compound	symmetry	case	experimental value	functional	remark	result
K2AgVS4	Fddd	-	-	BEEF-vdW	-	calculated band gap E_g 1.4 eV
Ba3V2O8	R-3m	-	optical gap 4.0 eV (rhombohedral, fundamental absorption boundary, optical absorption)	r²SCANh	-	calculated band gap E_g 5.2 eV
huebnerite MnWO₄	-	-	ordered moment 4.6 μB (for Mn, at a low temperature, by neutron powder diffraction, on a polycrystal)	rev-vdW-DF2	-	m_spin(Mn) 3.89 Bohr magnetons
alpha-Li2IrO3	C2/m	-	-	optB86b-vdW	the same as without the splitting, since it is a metal in optB86b-vdW	frequency of the highest optical mode at Γ with LO–TO splitting 596 1/cm
pyrite-type NiS2	Pa-3	-	a = 5.69 Å (pyrite, single crystal)	HSEsol	-	length of lattice vector a 5.659 Å
B1 NaF	-	-	zone-centre TO phonon 246 cm⁻¹ (far-infrared spectroscopy)	revPBE	-	transverse optical phonon frequency at the Γ point 199 1/cm
cotunnite-type PbBr₂	-	based on the r²SCAN-rVV10 crystal structure	band gap 4.1 eV (8 K, two-photon excitation spectroscopy)	TASK	-	calculated smallest direct gap 4.68 eV
chalcopyrite AgFeSe₂	I4̄2d, No. 122	-	-	r²SCAN+D4	in its own antiferromagnetic order	magnetic moment 0.0 μB/atom
antifluorite Na2Se	Fm-3m	-	formation enthalpy -341.4 kJ/mol (298 K)	LAK	-	E_form -1.3 eV/atom
marcasite-type RuAs₂	-	-	a = 5.428, b = 6.183, c = 2.969 Å (diffraction, on the paper's own axes)	vdW-DF-cx	-	length of lattice vector a 5.438 Å; b lattice parameter 6.183 Å; lattice constant c 2.973 Å
monoclinic ZnWO₄	-	-	bulk modulus 153 GPa (ultrasonic velocities)	PET-OMat, Reuss's bound at 300 K, on a structure that the potential relaxed and DFT didn't	-	B_0 127 GPa
BaV₂O₆·H₂O	P2₁2₁2₁, No. 19	-	-	r²SCANh	-	orientation-averaged shear modulus G 18.0 GPa; isotropic Young's modulus 46.0 GPa; Poisson's ratio of a randomly oriented polycrystal 0.275; C11 63.7 GPa; C12 30.6 GPa; C13 24.4 GPa
CoTiO₃	R3̄, No. 148	-	volume 10.27 Å³/atom (diffraction)	GGA-PBEsol	-	volume per atom 10 Å3/atom
face-centered cubic Pb	-	-	volume 30.33 Å³/atom (diffraction)	BLYP	-	volume per atom 35 Å3/atom
kesterite-type Cu₂ZnGeS₄	-	at the r2SCAN geometry	band gap 2.11 eV (10 K, optical transmission)	mTASK	-	calculated smallest direct gap 1.54 eV
rock-salt YbS	Fm3̄m, No. 225	-	a = 5.699 Å (polycrystal, 300 K, X-ray diffraction)	RPBE	-	length of lattice vector a 5.673 Å
α-CoI₂	P3̄m1, No. 164	using the Hubbard-U-corrected r2SCAN-rVV10 structure	-	HISS	-	calculated smallest direct gap 3.47 eV
LiCu3TiS4	P-43m	-	-	HSE06	-	E_form -1.0 eV/atom
Heusler Ni₂HfAl	-	-	-	HSE06	-	magnetic moment 0.2 μB/atom
CoGa₃	P4₂/mnm, No. 136	-	volume 15.33 Å³/atom (diffraction)	PBE+D3	-	volume per atom 15 Å3/atom
alpha-NaSbS₂	-	-	NaSbS2 (P-1): volume 23.95 Å³/atom (diffraction)	r²SCANh	-	volume per atom 24 Å3/atom
1T-PtS₂	-	-	PtS2 (P-3m1): highest zone-centre phonon 343 cm⁻¹ (film, Raman)	PBE+D3	without LO-TO splitting	maximum zone-center phonon frequency (no LO-TO splitting) 331 1/cm
Co2TiSi	Fm-3m	-	saturation moment per atom 0.4725 μB (polycrystal, 2 K, SQUID-VSM saturation magnetization)	HSEsol	-	magnetic moment 0.5 μB/atom
Ni₂SiO₄	Fd3̄m, No. 227	-	shear modulus 106 GPa (spinel, single crystal, 298 K), C11 366 GPa (spinel, single crystal, 298 K), C12 155 GPa (spinel, single crystal, 298 K); Ni2SiO4 (olivine, Pnma): Poisson's ratio 0.29 (single crystal, 298 K, Hill average of single-crystal constants, Brillouin scattering)	RPBE	-	orientation-averaged shear modulus G 82.4 GPa; isotropic Young's modulus 214 GPa; Poisson's ratio of a randomly oriented polycrystal 0.301; C11 290 GPa; C12 125 GPa; C13 125 GPa